BiCrBr6 in C2 by DD-RSH-CAM -> calculated electronic band gap 3.53 eV
NaPuCO5 in P6_3/mmc, under biaxial strain of +3.6% in the (11-20) plane by LDA+U -> highest spin moment of any atom 2.388 Bohr magnetons
C4H9N7 in P2_1/m, at 4 GPa by r2SCAN+D3(BJ) -> a-axis lattice constant 6.656 Å, unit cell dimension b 6.008 Å, cell parameter along the c axis 7.481 Å, volumetric mass density 1.726 g/cm3, mean nearest-neighbour distance 1.129 Å, minimum first-shell distance around H 1.016 Å [experiment: C4H9N7 (P21/m): a = 7.004, b = 7.018, c = 7.719 Å (single crystal, 273.15 K, single-crystal X-ray diffraction, on the paper's own axes)]
YZrTiNi9 in R3m, under biaxial strain of +1% in the (0001) plane by HSE -> cell volume per atom 13.2 Å3/atom